Calculated properties

zinc metasilicate (space group Imm2, no. 44), +2% (010) biaxial strain / rigid-ion Morse (force field) / atomic volume 9.3 Å³/atom; vs lab value: unstrained ZnSiO3 (C2/c): volume = 11.05 Å³/atom (diffraction)
vanadium oxyphosphate (space group C2/m, no. 12), under +4.5% shear between [010] and [100] / WC / hole effective mass m$_h$* harmonically averaged over directions 2.448 m₀
ordered MnSe$_{0.75}$Te$_{0.25}$, sheet, ε$_{xx}$ = +1.5%, other strain components zero, x ∥ shortest lattice vector / DFT (PBEsol) / net magnetization 0.69 μB per atom
Li4Au2SnPb (space group R3m) / PET-OMAD-S (machine-learned potential) / G$_H$ 18.52 GPa / Young's modulus (Voigt–Reuss–Hill average) 50.19 GPa / c$_{11}$ 101.5 GPa / c$_{12}$ 41.63 GPa / c$_{13}$ 31.23 GPa / c$_{33}$ 107.6 GPa
Mo$_4$CrNbN$_6$ (space group P3m1, no. 156) / DFT (PBE) / atomic volume 10.0 Å³/atom
Cu$_2$CdCa$_3$O$_6$ (space group P2/m, no. 10) / SevenNet-0 (machine-learned potential) / atomic volume 12.9 Å³/atom
SnPdCuAg (space group Pm, no. 6) / SevenNet-0 (machine-learned potential) (remark: without LO-TO splitting) / highest Γ-point phonon frequency 172 cm-1
ordered Mg$_{0.5}$Cd$_{0.5}$SnO$_2$ (space group P4mm, no. 99) / r2SCAN+rVV10 / heat of formation -1.61 eV per atom
In$_6$PAs$_3$Sb$_2$ (space group Cm, no. 8) / r2SCAN+D3(BJ)-ATM / heat of formation -0.08 eV per atom
Al$_2$LuLaO$_6$ (space group I$\bar{4}$2m, no. 121) / HSE06@PBE / computed direct band gap 5.619 eV
ordered MoSe$_{0.5}$S$_{1.5}$, sheet, ε$_{xx}$ = +1.6%, other strain components zero, x ∥ shortest lattice vector / GFN1-xTB (tight binding) / hole effective mass m$_h$* harmonically averaged over directions 1.267 m₀ / strain energy 2.025 meV/atom / uniaxial stress as force per unit width (positive for tension) 1.264 N/m
hexagonal GST-225, -0.8% (0001) biaxial strain / HSE06@PBE / computed band gap 0.59 eV; vs lab value: unstrained Ge2Sb2Te5 (hexagonal, P-3m1): optical gap = 0.5 eV
Ca3ZnO4 (space group P-6m2) / rigid-ion Morse (force field) / softest optical mode frequency at q = 0 (negative if unstable) -101.7 cm-1
rutile-type nickel difluoride, +1.6% strain applied along the [110] axis / PBEsol+U / largest on-site spin moment 1.823 Bohr magnetons; vs lab value: unstrained NiF2 (rutile, P42/mnm): ordered moment = 2 μB (for Ni)
Ge3Si3N8 (space group R3) / DFT (LDA) (remark: doubtful: it includes the strain energy of another functional's geometry) / heat of formation -0.95 eV per atom
Sn$_3$SeTe$_2$ (space group P$\bar{3}$m1, no. 164), -1.5% (0001) biaxial strain / PET-OMAD-S (machine-learned potential) (remark: without LO-TO splitting) / highest Γ-point phonon frequency 138 cm-1
MnSb2F12, sheet, +0.75% uniaxial strain in its plane, at right angles to a shortest lattice vector / HSE03 / electron affinity (EA) 5.48 eV
titanium orthosilicate (space group F$\bar{4}$3m, no. 216) / DFT (PBE) / atomic volume 20.9 Å³/atom
monoclinic tungsten diphosphide, +1.6% strain applied along the [010] axis / DFT (PBEsol) / cell length a 8.457 Å / lattice parameter b 3.201 Å / unit cell dimension c 7.424 Å / theoretical density 9.310 g/cm³ / average distance from each atom to its closest neighbor 2.384 Å / shortest P nearest-neighbour distance 2.195 Å; vs lab value: WP2 (alpha, monoclinic OsGe2-type, C2/m): a = 8.49, b = 3.162, c = 7.456 Å (single crystal, single-crystal X-ray diffraction, on the paper's own axes); unstrained WP2 (α, C2/m): density = 9.3 g/cm³
ordered ZnSe$_{0.5}$Te$_{0.5}$ (space group R3m, no. 160) / WC / Debye temperature derived from elastic moduli 231.4 K
HfO2 (space group C2/m) / SCAN (remark: doubtful) / hole effective mass m$_h$* harmonically averaged over directions 4.116 m₀
Ge$_6$SiO$_8$ (space group P6$_3$mc, no. 186) / DFT (r2SCAN) (remark: doubtful) / hole effective mass m$_h$* harmonically averaged over directions 3.649 m₀
orthorhombic tridymite (silicon dioxide) (space group C222$_1$, no. 20) / DFT (PBEsol) / softest optical mode frequency at q = 0 (negative if unstable) 44.94 cm-1 / ⟨ε$_∞$⟩ 2.215 / static refractive index n(0) averaged over directions 1.488; vs lab value: SiO2 (phase not stated): electronic permittivity = 2.3 (square of refractive index), refractive index = 1.55 (average index)
B2 TlMg, -0.75% (001) biaxial strain / PET-MAD-S 1.6 (machine-learned potential) / strain energy 0.054 meV/atom / mean biaxial stress (tension positive) -0.066 GPa
Co$_2$Fe$_3$V$_3$ (space group P$\bar{4}$m2, no. 115), ε$_{biax}$ = +1% in the (001) plane, all other strains zero / DFT (LDA) / net magnetization 0.97 μB per atom
AgNaH$_2$O$_2$ (space group Pma2, no. 28), +2.4% (010) biaxial strain / DFT (PBEsol) (remark: doubtful) / hole effective mass m$_h$* harmonically averaged over directions 2.515 m₀
PtSn3P2 (space group P1) / DFT (PBE) / heat of formation -0.20 eV per atom
SrAl2HfO6 (space group P-3m1) / DFT (PBE) / heat of formation -2.96 eV per atom
HfN (space group Fm-3m), on the lattice of TiN / DFT (PBEsol) (remark: without LO-TO splitting) / highest Γ-point phonon frequency 715 cm-1
tetragonal strontium dicarbide (space group I4/mmm, no. 139), +3% strain along [110], no Poisson relaxation / DFT (PBE) / average distance from each atom to its closest neighbor 1.766 Å / shortest C nearest-neighbour distance 1.263 Å / longest C bond length in the first coordination shell 1.263 Å
Pb$_2$CGe (space group Cm, no. 8), -2% (100) biaxial strain / DFT (LDA) / computed band gap 0.00 eV
orthorhombic InS (space group Pnnm), at 1 GPa / DFT (PBEsol) (remark: without LO-TO splitting) / highest Γ-point phonon frequency 316 cm-1; vs lab value: InS (Pnnm) at ambient pressure: highest zone-centre phonon = 317.6 cm⁻¹ (single crystal, 300 K, Raman scattering)